DFT results

BiO8Pb2Sb in Cmmm, #65 | HSE06 | calculated direct band gap: 1.44 eV | calculated SOC-corrected band gap: 0.90 eV | calculated direct gap Eg,dir with spin-orbit coupling included: 1.40 eV
tetragonal AgCl2Cs | HSE06 | calculated direct band gap: 4.12 eV | calculated SOC-corrected band gap: 3.77 eV [measured: AgCl2Cs (Cmcm): band gap = 4.17 eV (powder, UV-vis absorption)]